[r2SCAN+D3(BJ)] Po3SeS5 [P1]: calculated E_gap = 1.2 eV
[GGA-PBEsol] AlMg2In3Y3La3 [Imm2]: lowest zone-center optical phonon frequency (negative if imaginary) = 35.32 cm^-1
[r2SCAN+rVV10] BaCu2GeSe4 [I222]: ΔHf = -0.8 eV per atom
[r2SCAN+D3(BJ)] CsHO [Cmc2_1]: total (electronic + ionic) dielectric constant = 11
[DFT-LDA] Zr2HfS2Se4 [P3m1] (remark: doubtful: the gap is so narrow that the bands may be inverted): CBM effective mass = 0.49 m_e
[r²SCAN] Pd3TaTi2Ge3 [Amm2] (remark: doubtful): electron-phonon mass enhancement parameter λ = 0.292, electronic mean free path ℓ at 300 K = 3.687 nm
[HSE] MgSiO3 post-perovskite [Cmcm] (remark: without LO-TO splitting): ω_max(Γ) = 837 cm^-1 [expt.: MgSiO3 (R-3): highest zone-centre phonon = 802 cm⁻¹ (powder, 293 K, Raman spectroscopy)]
[SevenNet-l3i5 (machine-learned potential)] PtPdRb4Se4 [C2/m]: bulk modulus K = 25 GPa
[optB88-vdW] Ti2S [P-3m1], on the lattice of Zr2S: average DOS within approximately ±0.2 eV of the Fermi level = 0.669 states/eV per atom
[optB88-vdW] ZrAuCu2 [Pmm2], on the lattice of ZrAuAg2: average DOS within approximately ±0.2 eV of the Fermi level = 0.615 states/eV per atom, ⟨vF⟩ = 4.397 10⁵ m/s
[r2SCAN+D3(BJ)] CuC2N2Se2 [P-1], on the lattice of CuC2N2S2: mean nearest-neighbour (NN) spacing = 1.436 Å, first-shell ⟨d⟩ at the Se site = 1.775 Å
[r2SCAN+SOC] ZrTiSb [I4mm]: average DOS within approximately ±0.2 eV of the Fermi level = 0.996 states/eV per atom, ⟨vF⟩ = 2.338 10⁵ m/s
[r2SCAN+rVV10] Zn4SnGeO8 [F-43m]: CBM effective mass = 0.24 m_e
[r²SCAN] Y3LuCo4 [Cm], at 7.5 GPa (remark: without LO-TO splitting): ω_max(Γ) = 274 cm^-1
[HSE12] MnLa2O4 [I4/mmm] (remark: doubtful: the run may have ended in a false, metastable or unconverged electronic or spin state): maximum spin magnetic moment on a single atom = 2.740 μB
[TPSS] TaNb2Mo3 [P4/mmm], on the lattice of TaW2Mo3: calculated E_gap = 0.0 eV